At the GFN1-xTB (tight binding) level, ZrSi5C6 in P3m1, no. 156 shows a volume of 12.2 Å³ per atom.
According to DFT-PBEsol, LiKTe in P4/nmm, no. 129 (-1% biaxial strain in the (001) plane) has a volume of 28.8 Å³ per atom. Measurements on unstrained LiKTe (P4/nmm) find a volume of 30.12 Å³/atom (diffraction).
At the PET-OMAD-S (machine-learned potential) level, ordered Mg0.2Zn0.8O in R3m, no. 160 shows a volume of 11.8 Å³ per atom.
At the MACE-MPA-0 (machine-learned potential) level, Sn3Cu2AuNi6 in Immm, no. 71 shows a volume of 13.9 Å³ per atom.
At the MACE-MPA-0 (machine-learned potential) level, CuCo2O4 in Fd-3m shows a volume of 9.8 Å³ per atom.
According to DFT-PBE, HfS2 in Pca2_1, no. 29 has a volume of 20.0 Å³ per atom.
According to optB88-vdW, alpha-GeTe (at 4 GPa) has a volume of 26.0 Å³ per atom. When GeTe (Fm-3m) at ambient pressure is measured, the volume is 26.81 Å³/atom (diffraction).
At the DFT (r2SCAN) level, ordered Si1.5Ge0.5C in P3m1, no. 156 (at 6 GPa) shows a volume of 12.5 Å³ per atom.